Calculated properties

We ran OFR2 on Al4NiCoIr2 [P4/mmm] and found that its E_f is -0.78 eV per atom.
When Al2B4N3As3 [Amm2] is calculated with DFT-LDA (remark: doubtful: it includes the strain energy of another functional's geometry), the E_f is -0.20 eV per atom.
We ran DFT (PBEsol) on In2Cu3 [Cmce] and found that its cell volume per atom is 15.9 Å^3/atom.
We ran HSE06 hybrid DFT on Mn2CrI6 [C2/m] (+1% biaxial strain in the (001) plane) and found that its highest spin moment of any atom is 4.549 μ_B.
When CoTiSi [Pnma] (-2% uniaxial strain along [100]) is calculated with DFT (PBEsol), the cell volume per atom is 12.5 Å^3/atom.
We ran vdW-DF-cx on PbCl2-type tin dichloride (started as Pnma) and found that its E_f is -1.44 eV per atom. Experiment gives it a formation enthalpy of -325.1 kJ/mol (298 K, tabulated standard enthalpy of formation).
We ran r2SCAN meta-GGA on W5Te8 [C2/m] (+1.5% uniaxial strain along [001], other dimensions held) and found that its average nearest-neighbor distance is 2.691 angstrom, its minimum distance from W to its nearest neighbors is 2.651 angstrom and its longest W–X distance (X = first-shell neighbor) is 3.032 angstrom.
When Pb4Cd2I11Br [Pm] is calculated with rVV10, the density ρ is 5.846 g/cm³, the average nearest-neighbor distance is 3.171 angstrom, the a-axis lattice constant is 7.712 angstrom, the lattice parameter b is 4.478 angstrom, the c-axis length is 20.94 angstrom and the angle β between the conventional lattice vectors a and c is 96.69 degrees.
When Ga2CuPd [P4/mmm] is calculated with HSE03 (remark: without LO-TO splitting), the highest Γ-point phonon frequency is 197 cm⁻¹.
When Al3Cr4 [I4/mmm] (+1.6% biaxial strain in the (001) plane) is calculated with DFT (PBEsol) (remark: doubtful), the net spin moment is 0.11 Bohr magnetons per atom.
When Pt3Pd3Co [R3m] (on the lattice of CoPd3Ni3) is calculated with r2SCAN meta-GGA, the average nearest-neighbor distance is 2.562 angstrom and the average of the 12 shortest interatomic distances from the Pt site is 2.620 angstrom.
We ran BEEF-vdW on Ir2NiSe4 [C2/m] and found that its cell volume per atom is 19.0 Å^3/atom.